Computed values

Compound, Space group, Case, Method, Remark, Result, measured
Ce2O2S, P-3m1, -, PBEsol+SOC, -, net moment 0.4 μB per atom, -
Ti2CuAl3 (10-10) surface, P63/mmc, 8.9 Å thick layer, r2SCAN+D3(BJ), doubtful: it includes the strain energy of another functional's geometry, surface energy 2.2 J/m², -
NiS2 (nickel disulphide), P21/c, "free-standing 2D crystal, 1L", HISS, -, theoretical band gap 3.2 eV, "bulk NiS2 (pyrite, Pa-3): band gap = 0.3 eV"
La2CoCuO6, R-3, "neutral Co_Cu, 40-atom simulation cell, with respect to the elemental phases", PBEsol, -, defect formation energy -1.0 eV, -
ScAl2B3N6, Cm, "Zn_Al (site 2 of 2), 1 of 6 replaced", PBEsol, "doubtful: the moment doesn't fit the electron count, so bands are partly filled on this k-mesh", net spin moment of the cell 0.665 μB; largest spin moment on one atom 0.089 μB, -
Ta2Ru3Si2, R3m, "neutral Si_Ru (site 1 of 3), calculated in a cell of 28 atoms", DD-r2SCANH, doubtful, net spin moment of the cell 0.500 μB; largest spin moment on one atom 0.056 μB, -
TiMo2Al8, Cm, "neutral V_Al (site 8 of 8), calculated in a cell of 33 atoms", MGGAC, -, density of states within about 0.4 eV of the Fermi level 0.352 states/eV per atom, -
InP (indium monophosphide), -, "(100)-oriented slab, thickness ≈ 14 Å, Sb substituted for the outermost P", HISS, -, ionization potential 4.7 eV, -
LuTlPo2, R-3m, -, EV93, -, mean electron mass 0.43 electron masses, -
ScPd5Ag2, I4/mmm, "(100) surface, 9.9 Å film", MACE-MPA-0 (machine-learned potential), -, surface energy 1.3 J/m², -
Au3Ag3In2, P3m1, "neutral In vacancy (next to 3 Ag and 6 In), 32-atom cell, from the pure elements", PET-MAD-S 1.6 (machine-learned potential), -, defect formation energy -0.2 eV, -
Zn2Mg2S3Se, Pmm2, -, r2SCAN, -, shear modulus (Hill average) 25.53 GPa; Young's modulus (Hill average) 67.78 GPa; Poisson's ratio (Hill average) 0.327; longitudinal speed of sound in a polycrystal 5.432 km/s; transverse speed of sound in a polycrystal 2.753 km/s; elastic Debye temperature 328.6 K, -
WMoSi4C6, P3m1, "B_Si (site 1 of 4), 1 of 16 replaced", PBEsol, -, density of states within about 0.4 eV of the Fermi level 0.317 states/eV per atom, -
BaPdZn2, R3m, "Hg_Zn (site 2 of 2), 1 of 16 replaced", AM05, -, density of states within about 0.4 eV of the Fermi level 0.540 states/eV per atom, -
GeI2 (germanium(II) iodide), R-3m, -, DD-r2SCANH, -, theoretical widest gap near the Fermi level 2.825 eV; theoretical gap between filled and empty levels 2.825 eV, GeI2 (P-3m1): band gap = 2.59 eV (optical measurement)
Hg2Zn3Te5, Cm, "(010) surface, 4.4 Å film", HSE06, -, theoretical band gap 2.6 eV, -
Fe14CoGe, Cmmm, "neutral Fe vacancy (site 1 of 6), 32-atom cell", PBEsol, -, density of states within about 0.4 eV of the Fermi level 0.961 states/eV per atom; spin polarisation near the Fermi level -1.73 %; net spin moment of the cell 63.64 μB; largest spin moment on one atom 2.444 μB, -
TiMo2RuN4, P-3m1, "F substituting for N (next to 3 Mo and 3 Ru), 1 in 16", HISS, -, density of states within about 0.4 eV of the Fermi level 0.269 states/eV per atom, -
Ag2In5, I4/mmm, "Ge_In (site 2 of 3), 1 of 25 replaced", HSE06, -, density of states within about 0.4 eV of the Fermi level 0.343 states/eV per atom, -
Ti2GaC MAX phase, P63/mmc, "Co_Ga, 1 of 8 replaced", r2SCAN, -, density of states within about 0.4 eV of the Fermi level 0.459 states/eV per atom; spin polarisation near the Fermi level -1.54 %; net spin moment of the cell 1.1 μB; largest spin moment on one atom 1.888 μB, -
PdNi3In6 (11-20) surface, P3m1, 8.8 Å thick layer, PBEsol, doubtful, density of states within about 0.2 eV of the Fermi level 0.449 states/eV per atom, -
Mg2SiTe4, I-42m, "neutral V_Si, calculated in a cell of 56 atoms", r2SCAN, -, theoretical widest gap near the Fermi level 1.035 eV; theoretical gap between filled and empty levels 1.035 eV, -
InAlS2 (1 0 0) surface, I4/mcm, 11.7 Å thick layer, PBEsol, -, density of states within about 0.2 eV of the Fermi level 0.112 states/eV per atom, -
Fe2Co2PtNi, P-3m1, "(11-20) surface, 8.1 Å film", HSE06, -, largest spin moment on one atom 3.438 μB, -